Calculated properties

The (11-20) surface plane of Mn2P2Sr (P-3m1, no. 164) (7.5 Å thick film) was studied in DFT (LDA) (remark: doubtful: it includes the strain energy of another functional's geometry), where its surface energy equals 1.37 J/m2.
A thin (10-10)-oriented layer of MnBi (manganese bismuth) (thickness ≈ 11 Å, As substituted for the outermost Bi) was studied in DFT-PBEsol, where its work function equals 4.61 eV.
The (1 0 0) surface plane of B2Co2La (I4/mmm, no. 139) (3.6 Å thick film) was studied in vdW-DF2, where its calculated band gap equals 0.00 eV. In the lab, bulk B2Co2La (I4/mmm) shows a band gap of 0 eV (metallic, no gap).
The (11-20) surface plane of CNTi2 (R-3m, no. 166) (4.5 Å thick film) was studied in DFT (LDA), where its work function equals 4.07 eV.
The (1 0 0) surface plane of ordered Sn0.5Si0.5O2 (Pmn21, no. 31) (7.4 Å thick film) was studied in TPSS, where its ionization potential equals 6.46 eV.
Within DFT-PBE, ZnCu2O3 (Pmmn) is found to have a density of states within about 0.4 eV of the Fermi level of 0.360 states/eV per atom.
Cd4S3O (P-43m) was studied in SevenNet-l3i5 (machine-learned potential), where its volume equals 23.6 Å³/atom.
The (1 0 0) surface plane of ordered Hf0.5Zr0.5O2 (Pmmn, no. 59) (3.5 Å thick film) was studied in DFT (LDA), where its electron affinity equals 2.77 eV.
Within AM05, α-tin (Fd-3m, no. 227) (remark: doubtful) is found to have a density of states within about 0.2 eV of the Fermi level of 0.053 states/eV per atom.
Within DFT-PBEsol, Cu2Sb-type MnAlGe (P4/nmm) is found to have a volume of 14.4 Å³/atom. In experiments on it, the volume is 15.15 Å³/atom (diffraction).
A Br atom occupying a Te lattice site in a sheet of HfSiTe (hafnium silicon telluride) (in-plane ε_xx = ε_yy = +0.5%, 1/8 substitution) was studied in DFT-PBEsol (remark: doubtful), where its substitution energy equals -0.53 eV.
Within DFT (LDA), SbScSe2Te (R3m, no. 160) is found to have a volume of 25.8 Å³/atom.
NbO8ScTaY (C2, no. 5) was studied in SevenNet-0 (machine-learned potential), where its formation energy equals -3.14 eV/atom.
Within DFT-PBEsol, In4NSb3 (P-43m, no. 215) is found to have a volume of 29.4 Å³/atom.
The (1 1 0) surface plane of Al2CoNi (P4/mmm, no. 123) (4.0 Å thick film) was studied in DFT-r2SCAN (remark: doubtful), where its density of states within about 0.2 eV of the Fermi level equals 0.695 states/eV per atom.
Within DFT-r2SCAN, the (1 1 0) surface plane of β-silicon carbide (12.3-Å-thick slab passivated with hydrogen) is found to have an ionization potential of 5.25 eV.
Neutral interstitial Cd in defect chalcopyrite cadmium indium selenide (35-site supercell) was studied in DFT-r2SCAN, where its largest shift of a host atom equals 0.296 Å.
Cd2Te3Zn (I-4m2, no. 119) was studied in LDA+U, where its calculated band gap equals 0.77 eV.
A N atom occupying an O lattice site (next to 4 Y) in O6ScY3 (P3m1, no. 156) (site fraction 1/18) was studied in DFT-PBEsol (remark: doubtful), where its largest spin moment on one atom equals 0.550 μB.
Within PBE0@PBE, the (110) surface of β-Y2Si2O7 (C2/m) (5.4 Å film) is found to have a calculated smallest direct gap of 6.237 eV.
Within PBE0@PBE, Al5GaN6 (P31m, no. 157) is found to have a calculated widest gap near the Fermi level of 5.601 eV and a calculated gap between filled and empty levels of 5.601 eV.
The (11-20) surface of α-NiS (P63/mmc) (6.8 Å film) was studied in DFT-PBEsol, where its work function equals 5.01 eV.
Within DFT-r2SCAN, the (11-20) surface of Ti (P6/mmm) (4.6 Å film) (remark: doubtful: it includes the strain energy of another functional's geometry) is found to have a surface energy of 2.17 J/m2. When Ti (P63/mmc) is measured, the mean surface energy is 1.7 J/m².
A sheet of Mo2Te3S (Cm) (1 layer) was studied in rVV10, where its cleavage energy equals 0.44 J/m2.
A 2D sheet of STeW (R3m, no. 160) (2-layer) was studied in DFT-r2SCAN (remark: doubtful), where its electron affinity equals 3.01 eV.
Within DFT-PBE, the (1 1 0) surface plane of ordered Sc0.5In0.5N (P4/mmm, no. 123) (4.6 Å thick film) (remark: doubtful: it includes the strain energy of another functional's geometry) is found to have a surface energy of 0.78 J/m2.
A (001) film of MoGe2 (about 12 Å thick, with Al for the outermost Ge) was studied in DFT-PBE, where its mean distance to the nearest neighbour equals 2.660 Å, its height between the outermost atoms equals 10.88 Å and its distance from a replaced site to the nearest atom of the rest of the film equals 2.606 Å.
Sb substituting for Pb in SiPb (P63mc) (1 in 18) was studied in DFT (LDA), where its density of states within about 0.4 eV of the Fermi level equals 0.146 states/eV per atom.
Li2OS (P63mc, no. 186) was studied in PBE+D3(BJ), where its formation energy equals -1.23 eV/atom.
ordered AlSe0.5S0.5 (P-6m2, no. 187) (at a (0001) biaxial strain of -2.25%) was studied in PBE+D3(BJ), where its lattice constant a equals 3.555 Å and its lattice constant c equals 16.23 Å.
Within DFT-PBE, B2 FeRh (Pm-3m) (remark: doubtful: it includes the strain energy of another functional's geometry) is found to have a formation energy of -0.02 eV/atom.
The (0 1 0) surface plane of AlGa2Li3S3Se3 (Cm, no. 8) (5.5 Å thick film) was studied in DFT-PBEsol, where its calculated band gap equals 1.54 eV.